{"formula": "SnSiC", "sg": "P-3m1", "case": "-3% uniaxial strain parallel to [1-100]", "xc": "revTPSS", "density of states within about 0.2 eV of the Fermi energy [states/eV per atom]": 0.141}
{"formula": "BaGe3Si", "sg": "I4mm", "xc": "DFT-PBEsol", "density of states within about 0.2 eV of the Fermi energy [states/eV per atom]": 0.412, "elastic tensor component C11 [GPa]": 78.16, "elastic tensor component C12 [GPa]": 50.48, "elastic tensor component C13 [GPa]": 42.53, "elastic tensor component C33 [GPa]": 60.78, "elastic tensor component C44 [GPa]": -5.41}
{"formula": "InAg2Sb", "sg": "Pmmm", "xc": "DFT (r2SCAN)", "remark": "doubtful: it relaxed to a cell whose proportions differ from the given one's by over 8%", "density of states within about 0.2 eV of the Fermi energy [states/eV per atom]": 0.389, "mean Fermi speed [10⁵ m/s]": 8.949}
{"formula": "Ti2ZnSn", "sg": "I4/mmm", "xc": "WC+SOC", "density of states within about 0.2 eV of the Fermi energy [states/eV per atom]": 0.775, "mean Fermi speed [10⁵ m/s]": 3.259}
{"formula": "CaMgLaAg", "sg": "P4mm", "xc": "DFT-PBEsol", "density of states within about 0.2 eV of the Fermi energy [states/eV per atom]": 0.832, "intraband plasma frequency ωp (isotropic average) [eV]": 3.499, "in-plane Drude plasma frequency [eV]": 3.963, "bare c-axis plasma frequency ωp,c [eV]": 2.306, "directionally averaged resistivity–mean free path product [10⁻¹⁶ Ω m²]": 16.66, "(ρλ)_ab [10⁻¹⁶ Ω m²]": 12.84}
{"formula": "ScZrAl4", "sg": "F-43m", "case": "in the unit cell of ScZrGa4", "xc": "DFT (LDA)", "density of states within about 0.2 eV of the Fermi energy [states/eV per atom]": 0.381}
{"formula": "YMn2Ga2C", "sg": "P4/mmm", "case": "-3% uniaxial strain along [100], other dimensions held", "xc": "DFT (LDA)", "density of states within about 0.2 eV of the Fermi energy [states/eV per atom]": 0.646, "DOS spin polarization near EF [%]": -21.33, "largest local magnetic moment (spin contribution) [μB]": 1.075}
{"formula": "AgCuO2", "sg": "C2/m", "xc": "DFT-PBEsol", "density of states within about 0.2 eV of the Fermi energy [states/eV per atom]": 0.352, "mean Fermi speed [10⁵ m/s]": 2.288, "directionally averaged resistivity–mean free path product [10⁻¹⁶ Ω m²]": 30.19, "ΔE (vs. Pmmm phase) [meV atom⁻¹]": 16.99}
{"formula": "Ti2PtPdGa2", "sg": "P-6m2", "xc": "DFT-PBEsol", "density of states within about 0.2 eV of the Fermi energy [states/eV per atom]": 0.619}
{"formula": "W2Si", "sg": "I4/mcm", "xc": "DFT (r2SCAN)", "density of states within about 0.2 eV of the Fermi energy [states/eV per atom]": 0.562, "intraband plasma frequency ωp (isotropic average) [eV]": 5.635, "in-plane Drude plasma frequency [eV]": 4.853, "bare c-axis plasma frequency ωp,c [eV]": 6.939, "directionally averaged resistivity–mean free path product [10⁻¹⁶ Ω m²]": 9.512, "(ρλ)_ab [10⁻¹⁶ Ω m²]": 12.69}
{"formula": "La2InNiB2N2", "sg": "P-4m2", "xc": "MS0", "density of states within about 0.2 eV of the Fermi energy [states/eV per atom]": 0.322}
{"formula": "Ir", "case": "(111) plane strained biaxially by -1.6%", "experiment": "Ir (Fm-3m): product of resistivity and mean free path 3.8 10⁻¹⁶ Ω m² (film, 295 K, by Fuchs' model, Fuchs-Sondheimer fit of resistivity against thickness)", "xc": "r²SCAN+D3(BJ)", "density of states within about 0.2 eV of the Fermi energy [states/eV per atom]": 0.841, "mean Fermi speed [10⁵ m/s]": 8.399, "intraband plasma frequency ωp (isotropic average) [eV]": 11.17, "in-plane Drude plasma frequency [eV]": 11.15, "bare c-axis plasma frequency ωp,c [eV]": 11.20, "directionally averaged resistivity–mean free path product [10⁻¹⁶ Ω m²]": 3.640}
{"formula": "TiRhCu", "sg": "C2/c", "xc": "HISS", "density of states within about 0.2 eV of the Fermi energy [states/eV per atom]": 0.271}
{"formula": "NbMo3CN", "sg": "Imm2", "xc": "DFT (r2SCAN)", "density of states within about 0.2 eV of the Fermi energy [states/eV per atom]": 0.387, "intraband plasma frequency ωp (isotropic average) [eV]": 3.290, "directionally averaged resistivity–mean free path product [10⁻¹⁶ Ω m²]": 18.94}
{"formula": "RuPt", "sg": "Pmmn", "xc": "hybrid DFT (HSE06)", "density of states within about 0.2 eV of the Fermi energy [states/eV per atom]": 0.679, "mean Fermi speed [10⁵ m/s]": 6.124}
{"formula": "AgSbSn2", "sg": "P4/mmm", "xc": "DFT (LDA)", "density of states within about 0.2 eV of the Fermi energy [states/eV per atom]": 0.520, "mean Fermi speed [10⁵ m/s]": 9.474}
{"formula": "MnP-type WP", "case": "(001) plane strained biaxially by +4.5%", "xc": "DFT (LDA)", "density of states within about 0.2 eV of the Fermi energy [states/eV per atom]": 0.516}
{"formula": "NbAg3", "sg": "P4/nmm", "xc": "DFT-PBEsol", "density of states within about 0.2 eV of the Fermi energy [states/eV per atom]": 0.578, "shear modulus (VRH average) [GPa]": 32.10, "E_VRH [GPa]": 89.01, "elastic tensor component C11 [GPa]": 150.1, "elastic tensor component C12 [GPa]": 142.2, "elastic tensor component C13 [GPa]": 102.2}
{"formula": "SrGdAu2Ga2", "sg": "P-3m1", "xc": "DFT (LDA)", "density of states within about 0.2 eV of the Fermi energy [states/eV per atom]": 0.627, "DOS spin polarization near EF [%]": -14.49, "largest local magnetic moment (spin contribution) [μB]": 6.923}
{"formula": "Mo5W4", "sg": "P-3m1", "xc": "HISS", "density of states within about 0.2 eV of the Fermi energy [states/eV per atom]": 0.321}
{"formula": "MgTaN2", "sg": "R-3m", "xc": "AM05", "density of states within about 0.2 eV of the Fermi energy [states/eV per atom]": 0.256, "mean Fermi speed [10⁵ m/s]": 6.821}
{"formula": "MnNi3Ga2", "sg": "P-3m1", "xc": "DFT (r2SCAN)", "density of states within about 0.2 eV of the Fermi energy [states/eV per atom]": 0.588, "DOS spin polarization near EF [%]": -29.29, "largest local magnetic moment (spin contribution) [μB]": 3.804}
{"formula": "AuCuSi", "sg": "F-43m", "xc": "SCAN+rVV10", "density of states within about 0.2 eV of the Fermi energy [states/eV per atom]": 0.335, "mean Fermi speed [10⁵ m/s]": 11.79}
{"formula": "Ti3WRu4", "sg": "P4/mmm", "xc": "HISS", "density of states within about 0.2 eV of the Fermi energy [states/eV per atom]": 0.292}